First-principles data

[LDA+SOC] ordered WSe1.5Te0.5, sheet, +2% biaxial strain in its plane (remark: doubtful): ionization potential = 5.3 eV
[HSE03] BiAsSe2Te, sheet, +1% biaxial strain in its plane (remark: doubtful): electron affinity = 5.0 eV
[revPBE] PbGe3 [P63mc] (remark: doubtful: it includes the strain energy of another functional's geometry): energy of formation = 0.2 eV per atom
[SCAN] ZrN [P6_3/mmc]: volume = 12 Å³ per atom [experimental value: ZrN (Fm-3m): volume = 11.99 Å³/atom (diffraction)]
[rSCAN] wurtzite ZnS [P6_3mc], started as wurtzite (remark: doubtful: it includes the strain energy of another functional's geometry): energy of formation = -1.0 eV per atom [experimental value: ZnS (sphalerite, F-43m): formation enthalpy = -206 kJ/mol (298 K)]
[GGA-PBEsol] HgCd2S2Se [P3m1]: lowest optical phonon at the zone centre (negative if imaginary) = 21.96 cm⁻¹
[GGA-PBEsol] AuCo2Sn [P-6m2], spins alternating (10-10) planes: net moment = 0.0 μB per atom
[GGA-PBEsol] PbZrO3 [Pnma], +3% uniaxial strain along [010]: theoretical band gap = 2.6 eV
[PBE+D3(BJ)] TaNb3S4Se4 [P3m1], +1.2% biaxial strain in the (0001) plane: strain normal to the (0001) plane = -0.611 %
[GGA-PBEsol] TiSSe, sheet, +1.2% uniaxial strain in its plane, at right angles to a shortest lattice vector: density of states within about 0.2 eV of the Fermi level = 0.253 states/eV per atom, energy relative to the unstrained cell = 0.926 meV/atom, uniaxial stress, positive in tension = 0.839 N/m
[LDA] GePb5C5Sn [Cm]: volume = 18 Å³ per atom
[LDA] ordered NaGaSe1.5Te0.5 [P3m1]: density of states within about 0.2 eV of the Fermi level = 0.201 states/eV per atom
[r²SCAN] AuFeHf2F11 [C2/m]: net moment = 0.3 μB per atom
[r²SCAN] ordered HgS0.5Se0.5 [P3m1], +1% uniaxial strain along [0001] (remark: without LO-TO splitting): top optical phonon = 238 cm⁻¹
[GGA-PBE] Ge2ScSbTe5 [Cm] (remark: doubtful: the gap is so narrow that the bands may be inverted): hole mass (harmonic mean over directions) = 0.220 m_e
[r²SCAN] LiF [Fm-3m]: melting point = 1161 K [experimental value: melting point = 847 °C (NaCl type)]
[GGA-PBE] TaInSe2 [P-6m2], +3% shear strain between [0001] and [1-100]: density of states within about 0.2 eV of the Fermi level = 0.456 states/eV per atom, mean Fermi velocity = 4.477 10⁵ m/s, energy relative to the unstrained cell = 0.273 meV/atom, shear stress = 0.103 GPa
[GW (G0W0@PBE)] alpha-CsCl [Pm-3m]: theoretical band gap = 7.9 eV [experimental value: band gap = 8.1 eV]
[rev-vdW-DF2] InBN2 [P-6m2] (remark: doubtful): lattice constant c = 6.315 Å
[LDA] SnPbSi6 [R3m]: elastic constant C44 = 36.73 GPa, Poisson's ratio (Hill average) = 0.265, longitudinal speed of sound in a polycrystal = 5.386 km/s, transverse speed of sound in a polycrystal = 3.046 km/s, elastic Debye temperature = 352.8 K
[rSCAN] CuO [F-43m]: volume = 11 Å³ per atom [experimental value: CuO (C2/c): volume = 10.11 Å³/atom (diffraction)]
[MACE-MPA-0 (machine-learned potential)] TiCo2Ta [P4/mmm] (remark: not the ground state): shear modulus (Hill average) = 18.34 GPa, Young's modulus (Hill average) = 53.32 GPa, elastic constant C11 = 242.1 GPa, elastic constant C12 = 140.4 GPa, elastic constant C13 = 189.0 GPa, elastic constant C33 = 193.4 GPa
[HSE06] LaLuAl2O6 [R32]: theoretical band gap = 6.6 eV
[HSE06@PBE] alpha-Mg2SiO4, +0.75% uniaxial strain along [100]: theoretical band gap = 6.7 eV [experimental value: unstrained Mg2SiO4 (forsterite, Pnma): optical gap = 7.5 eV (single crystal, onset of absorption, possibly excitonic, band gap may be higher, optical transmission)]